Calculated properties

With DFT-r2SCAN, we obtain for Pu4CeCo3 in I4/mcm (remark: doubtful) a density of states within about 0.4 eV of the Fermi level of 1.676 states/eV per atom, a spin polarisation near the Fermi level of 54.38 % and a largest spin moment on one atom of 4.933 μB.

With DFT-PBEsol, we obtain for Zn3Hg2Se5 in R3m a computed band gap of 0.00 eV.

Calculations on Pd6In2SnSb in P-6m2 with DFT-PBEsol yield a density of states within about 0.2 eV of the Fermi level of 0.446 states/eV per atom.

With DFT-r2SCAN, we obtain for L12 TiPd3 (+2.4% biaxial strain in the (111) plane) a volume of 15.2 Å³ per atom. In experiments on unstrained TiPd3 (Pm-3m), the volume is 13.94 Å³/atom (diffraction).